Calculated properties

Compound & Space group & System & Method & Theoretical band gap [eV] & measured \\
\hline
CdZnO2 & P-4m2 & - & AM05 & 0.0 & - \\
Na3As-type Na$_3$Sb & - & (0001) face, 9.5 Å film & LDA & 0.5 & Na3Sb (hexagonal, Na3As type, P63/mmc): band gap 1.1 eV (n-type) \\
SnGeSeTe & Pm & nanosheet, 1 layer & HSE06@PBE & 0.7 & - \\
Ge$_4$SSe$_3$ & Pmc2$_1$ & nanosheet, 1 layer & HSE06@PBE & 1.7 & GeS0.25Se0.75 (alloy, Pnma): band gap 1.27 eV (nanostructure, diffuse reflectance) \\
NaZnF$_3$ & Pnma & - & GLLB-SC & 7.3 & - \\
InGaAlP3 & Cm & (010) surface, 8.0 Å film & PBE0@PBE & 2.8 & - \\
HfSiC$_2$ & R3m & (11-20) face, 11.5 Å film & PBEsol & 0.5 & - \\
CoFe & - & film, in (110) orientation,, about 12 Å thick, with Ti for the outermost Fe & PBEsol & 0.0 & - \\
TiHf$_2$S$_6$ & - & nanosheet & LDA & 0.5 & - \\
CaMg2Sb2 & P-3m1 & (0001) surface, 7.5 Å film & HSE06@PBE & 2.2 & - \\
SnPtSe$_4$ & C2/m & nanosheet, 2 layers & LDA & 0.6 & - \\
RuNiSnSi & Pmn2$_1$ & (100) face, 7.4 Å film & r2SCAN & 0.0 & - \\